Cu2TeI3Br3 (P1, no. 1)
functional: DFT-LDA
remark: doubtful: this method may have relaxed the cell to another structure than the given one
volume per atom: 29.6 Å³/atom

V5RhAl2 (P-4m2, no. 115)
functional: DFT (PBEsol)
single-crystal elastic constant C33: 386.4 GPa
single-crystal elastic constant C44: 79.76 GPa
isotropic Poisson ratio (VRH): 0.282
longitudinal wave velocity of the polycrystalline aggregate: 7.043 km s⁻¹
shear sound speed (polycrystalline): 3.880 km s⁻¹
θD from the mean sound velocity: 543.8 K

CsK4H5 (C2/m, no. 12), (001) biaxial strain, ε∥ = -1.5%, ε⊥ = 0
functional: r2SCAN meta-GGA
calculated minimum direct energy gap: 3.350 eV

NiMoO3 (R-3, no. 148)
functional: r2SCAN meta-GGA
remark: without LO-TO splitting
highest optical phonon frequency at Γ: 669 cm-1

W3NbGeSi7 (P4mm, no. 99)
functional: rVV10
volume per atom: 14.4 Å³/atom

ceria (CeO2) (Fm-3m, no. 225), under biaxial strain of +1% in the (111) plane
functional: HSE06 hybrid DFT
calculated minimum direct energy gap: 3.728 eV
strain energy: 1.786 meV/atom
mean biaxial stress (tension positive): 2.326 GPa
measured: unstrained CeO2 (cubic fluorite, Fm-3m): smallest direct gap 3.27 eV (powder, UV-vis absorption)

KTiF5 (Immm, no. 71)
functional: DFT-LDA
remark: without LO-TO splitting
highest optical phonon frequency at Γ: 681 cm-1

Mg2LaZnHg (Cmcm, no. 63)
functional: DFT (PBEsol)
formation energy: -0.32 eV per atom

Ca3MgSe4 (P-43m, no. 215)
functional: HSE06 hybrid DFT
calculated energy band gap: 3.71 eV

TiNbTaC3 (Imm2, no. 44)
functional: mBEEF
remark: doubtful: it includes the strain energy of another functional's geometry
formation energy: -0.75 eV per atom

C4F12P2 (P-1, no. 2)
functional: DFT-LDA
remark: doubtful
electron effective mass: 3.84 m₀

chalcopyrite CuAlSe2, under biaxial strain of +2% in the (100) plane
functional: HSE06 hybrid DFT
calculated energy band gap: 2.22 eV
measured: unstrained CuAlSe2 (I-42d): band gap 2.61 eV (diffuse reflectance)